Simulation summary

Calculations on In2Pb intermetallic [C2/m] with optB86b-vdW yield a density of states within about 0.2 eV of the Fermi level of 0.438 states/eV per atom. With PET-OMAD-S (machine-learned potential), we obtain for ordered Cd0.25Mg0.75Se0.5S0.25Te0.25 [Cm] a bulk modulus of 46 GPa. Calculations on Cd3ZnSe4 [R3m] with DD-r²SCANH yield a calculated smallest direct gap of 1.917 eV. Calculations on Al2WO6 [P-31m] (at 2.5 GPa) with PET-MAD-S 1.6 (machine-learned potential) yield a volume of 9.2 Å³ per atom. As measured, Ag3In (Pm-3m) has a volume of 17.79 Å³/atom (diffraction). Calculations on L12 Ag3In with r²SCAN-L yield a volume of 18.9 Å³ per atom. Calculations on TiNbWAl intermetallic [P4mm] (pressurized to 7.5 GPa) with r2SCAN (remark: without LO-TO splitting) yield a top optical phonon of 334 cm⁻¹. With HSE06, we obtain for LuGe2TaO8 [I-4] a calculated smallest direct gap of 5.222 eV. Calculations on Ir5Al4Ge (iridium aluminum germanide) [P4/mmm] (uniaxial strain ε = -2% along [110]) with PBEsol yield a lowest optical phonon at the zone centre (negative if imaginary) of 37.54 cm⁻¹. With r2SCAN, we obtain for Ba2MgAlBO6 [R3m] a mean electronic relative permittivity of 3.382 and a long-wavelength refractive index (mean over directions) of 1.839. Experimentally, unstrained KNbO3 (R3m) has a highest zone-centre phonon of 600 cm⁻¹ (A1(TO) frequency). With PET-OMAD-S+D3(BJ) (machine-learned potential), we obtain for rhombohedral perovskite KNbO3 (uniaxial strain ∥ [1-100]: +1.5%, transverse dimensions constant) (remark: without LO-TO splitting) a top optical phonon of 549 cm⁻¹. Calculations on Hf7ZrO4 [Cm] with SevenNet-0 (machine-learned potential) yield a highest zone-centre vibration of the computed cell of 639.3 cm⁻¹ and an energy of mixing from Zr2O and Hf2O in the Pnnm structure of -16.93 meV/atom. With HSE06, we obtain for LuGaNb2O8 (lutetium gallium niobium oxide) [Cm] a calculated band gap of 4.86 eV. With PBEsol, we obtain for ordered AgSe0.5S0.5 [Cm] a density of states within about 0.4 eV of the Fermi level of 0.390 states/eV per atom, a highest zone-centre vibration of the computed cell of 269.9 cm⁻¹ and an energy of mixing from AgSe and AgS in the C2/m structure of 0.253 meV/atom. With WC, we obtain for YInS2 (yttrium indium sulfide) [R-3m] a hole mass (harmonic mean over directions) of 0.294 m_e. Calculations on CsCdBiCl6 [P312] with PET-OMAD-S (machine-learned potential) yield a bulk modulus of 13 GPa. With r2SCAN, we obtain for YZn3Co2 [Cmmm] a density of states within about 0.2 eV of the Fermi level of 0.481 states/eV per atom, a spin polarisation near the Fermi level of -2.67 % and a largest spin moment on one atom of 1.555 μB. With HSE06, we obtain for AlIn5SbAs5 [P1] a hole mass (harmonic mean over directions) of 0.114 m_e, a highest zone-centre vibration of the computed cell of 317.4 cm⁻¹ and an energy of mixing from In6SbAs5 and Al6SbAs5 in the Cm structure of 6.560 meV/atom. With PBEsol, we obtain for TaMoPt6 [P-6m2] a resistivity at 300 K of 27.7 μΩ cm. Calculations on TaMo3Se7Te [P3m1] with rSCAN yield a density of states within about 0.4 eV of the Fermi level of 0.225 states/eV per atom. With r2SCAN, we obtain for Ba2C3 [Pnnm] a density of 4.407 g/cm³, a mean distance to the nearest neighbour of 1.946 Å, a lattice constant a of 6.792 Å, a lattice constant b of 7.540 Å, a lattice constant c of 4.572 Å and a mean distance from the Ba site to its 5 nearest neighbours of 2.915 Å. Calculations on ordered Hg0.5Cd0.5Se0.25Te0.75 [Fmm2] with r2SCAN yield a shear modulus (Hill average) of 13.93 GPa, a Young's modulus (Hill average) of 37.70 GPa, a Poisson's ratio (Hill average) of 0.353, a longitudinal speed of sound in a polycrystal of 3.026 km/s and a transverse speed of sound in a polycrystal of 1.444 km/s. Measurements on TaRu (P4/mmm) find a volume of 15.96 Å³/atom (diffraction). Calculations on TaRu intermetallic [Cmmm] with r2SCAN yield a volume of 15.7 Å³ per atom. With HSEsol, we obtain for Au3Cu2Ag intermetallic [C2/m] a calculated band gap of 0.00 eV. With PBEsol, we obtain for CuScS2 [I-42d] (+2.25% shear strain between [001] and [110]) (remark: without LO-TO splitting) a top optical phonon of 365 cm⁻¹. With PBEsol, we obtain for LaInOTe2 [Aem2] a density of 6.716 g/cm³, a mean distance to the nearest neighbour of 2.638 Å, a lattice constant a of 14.31 Å, a lattice constant b of 6.015 Å, a lattice constant c of 6.029 Å and a mean distance from the In site to its 4 nearest neighbours of 2.901 Å. With rev-vdW-DF2, we obtain for Ag2ZnSiS2TeSe [Cm] (remark: doubtful: it includes the strain energy of another functional's geometry) an energy of formation of -0.34 eV per atom. With r2SCAN, we obtain for Ag2HgGeSe3Te [Cm] (pressurized to 3 GPa) a longest distance from Ag to its first shell of neighbours of 2.812 Å and a change in volume of -7.213 %. Calculations on Sc2In2Ga3N7 (scandium indium gallium nitride) [R3m] with r2SCAN yield a volume of 10.9 Å³ per atom. Calculations on HHgCl3 [P-1] with PET-MAD-S 1.6+D3(BJ) (machine-learned potential) yield a lowest optical phonon at the zone centre (negative if imaginary) of 24.86 cm⁻¹. With PBEsol, we obtain for ordered Zn0.75Cd0.25Se0.25S0.5Te0.25 [Cm] an energy of formation of -0.62 eV per atom. With optB88-vdW, we obtain for GeS2 [P3121] (biaxially strained by -0.75% in the (0001) plane) a lowest optical phonon at the zone centre (negative if imaginary) of 61.06 cm⁻¹. Calculations on CuInSn intermetallic [P42/mmc] with PBEsol yield a calculated band gap of 0.00 eV.